DFT results

| Crystal | Symmetry | Case | expt. | Method | Remark | B0 [GPa] |
|---|---|---|---|---|---|---|
| NbMo | No. 129 | m/n superlattice, m = 2, n = 2 | - | DFT-PBEsol | - | 232 |
| Sn4Sb3As | No. 221 | - | - | DFT-PBEsol | - | 62 |
| delafossite YCuO2 | R-3m | - | - | DFT-PBEsol | - | 128 |
| Hf2VN3 | P-3m1 | - | - | DFT-PBEsol | doubtful | 286 |
| NbSiC2 | No. 156 | - | - | DFT-PBEsol | - | 200 |
| metallic silver | No. 225 | - | bulk modulus 103 GPa (fcc, polycrystal) | DFT-PBEsol | - | 119 |
| Al3GaSb4 | No. 215 | - | - | DFT-PBEsol | - | 53 |
| ScAlN2 | No. 123 | - | - | DFT-PBEsol | - | 227 |
| YScGaN3 | No. 156 | - | - | DFT-PBEsol | - | 195 |
| rock-salt potassium bromide | - | at a pressure of 3 GPa | KBr (NaCl type, Fm-3m) at ambient pressure: bulk modulus 15.2 GPa (mean cation polyhedral modulus, equals crystal's by symmetry) | PET-OMAD-S (machine-learned potential) | - | 30 |
| GeSi3 | No. 160 | - | - | DFT-PBEsol | - | 87 |
| GeC7 | P-43m | - | - | DFT-PBEsol | - | 336 |
| L12 NbIr3 | - | - | - | DFT-PBEsol | - | 347 |
| Cs3RbPd2C4 | Cm | - | - | PET-OMAD-S (machine-learned potential) | - | 32 |
| ZrWN | No. 156 | - | - | DFT-r2SCAN | - | 245 |
| InBPSb | No. 160 | -1.5% (0001) biaxial strain | - | DFT-PBEsol | - | 85 |
| Rb4BrF3 | Pm-3m | - | - | DFT-PBE | - | 18 |
| CsKF2 | No. 123 | - | - | DFT-PBEsol | - | 28 |
| antifluorite disodium telluride | - | - | - | DFT-PBEsol | - | 20 |
| PtCu3 | No. 221 | - | - | DFT-PBEsol | - | 198 |
| GaBP2 | No. 156 | +3% (0001) biaxial strain | - | DFT-PBEsol | - | 91 |
| rock-salt lead monotelluride | - | - | bulk modulus 45.6 GPa (rock salt, 0 K, ultrasonic wave velocity in single crystal) | DFT-PBE | - | 39 |
| zinc-blende ZnSe | F-43m | - | bulk modulus 62 GPa (zincblende, ultrasonic) | DFT-PBEsol | - | 65 |
| Ti2HfCN2 | No. 107 | - | - | SevenNet-l3i5 (machine-learned potential) | - | 257 |